First-principles data

Within DFT (PBE), the (010) surface of LiCoF4 (space group P21/c) (7.2 Å film) (remark: not the ground state) is found to have a VBM depth below vacuum of 7.6 eV.
Within AM05, a (0001)-oriented D019 WCo<sub>3</sub> surface (t<sub>film</sub> = 4.1 Å) is found to have a magnetic moment per atom of 0.5 Bohr magnetons per atom.
Within DFT-LDA, a neutral Mo vacancy (site 2 of 3) in Mo3ReS8 (space group Pmm2) (24-atom cell, from the pure elements) (remark: doubtful: it includes the strain energy of another functional's geometry) is found to have a defect formation energy of 4.9 eV.
Within DFT-LDA, WMoSe<sub>4</sub> (space group P-6m2) ((0001) biaxial strain, ε<sub>∥</sub> = +2.4%) is found to have a computed width of the largest electronic gap close to E<sub>F</sub> of 0.788 eV and a computed highest occupied to lowest unoccupied eigenvalue gap of 0.788 eV. Experiment gives Mo0.5W0.5Se2 (monolayer, P63/mmc) an optical gap of 1.65 eV (monolayer, 12 K, photoluminescence).
a (11-20)-oriented NiHg<sub>2</sub>CdPb<sub>2</sub> surface (space group R-3m) (t<sub>film</sub> = 9.3 Å) was studied in DFT (PBE), where its E<sub>vac</sub> − E<sub>F</sub> equals 3.6 eV.
Within DFT (PBEsol), a neutral H interstitial in Yb (space group Fm-3m) (27-atom cell, from the pure elements) is found to have a defect formation energy of -0.8 eV.
Within DFT-LDA, a sheet of CrSBr (space group Pmmn) (number of layers: 1) is found to have an electron affinity (EA) of 5.5 eV.
Within r2SCAN meta-GGA, a (11-20)-oriented AlCu<sub>2</sub>InO<sub>4</sub> surface (space group P-3m1) (t<sub>film</sub> = 7.8 Å) is found to have a surface energy of 0.9 J m⁻².
Within DFT (PBEsol), rocksalt GaN (space group Fm-3m) is found to have a unit cell dimension a of 4.222 Å, a ρ of 7.390 g/cc, a nearest-neighbor distance averaged over all atoms of 2.111 Å and a mean interatomic distance between gallium and its 6 nearest neighbouring atoms of 2.111 Å. Measurements on GaN (P63mc) find a density of 6.15 g/cm³ (298 K).
Within HSEsol, a sheet of GePtS2Se2 (space group P2/m) (1 layer) is found to have a computed smallest valence-to-conduction band gap at the same k-point of 1.979 eV.
Within r2SCAN meta-GGA, As substituting for Se in VSe2 (space group P-3m1) (under +1.5% of biaxial strain in the (0001) plane, 1 in 16) (remark: doubtful: it includes the strain energy of another functional's geometry) is found to have a substitutional energy of 1.3 eV.
Within PBE+D3(BJ), a sheet of GaS (space group R3m) (4 ML) is found to have a nearest-neighbor distance averaged over all atoms of 2.355 Å, a vertical distance between the top and bottom atoms of 27.69 Å and an average interlayer distance d of 7.677 Å.
Within DFT (PBEsol), PdPt<sub>3</sub>S<sub>3</sub>Te (space group Pm) is found to have a Voigt–Reuss–Hill shear modulus of 22.41 GPa and a Young's modulus (Voigt–Reuss–Hill average) of 63.31 GPa.
Zr4CN3 (space group Pm-3m) was studied in PW91, where its average DOS within approximately ±0.4 eV of the Fermi level equals 0.283 states/eV per atom.
a (001)-oriented TiSe surface (space group Pnma) (t<sub>film</sub> = 6.3 Å) was studied in PET-OMAD-S (machine-learned potential), where its surface energy equals 0.9 J m⁻².
a (100)-oriented OsS<sub>2</sub> surface (space group Pnnm) (t<sub>film</sub> = 18.0 Å) was studied in r2SCAN meta-GGA, where its surface energy equals 2.2 J m⁻².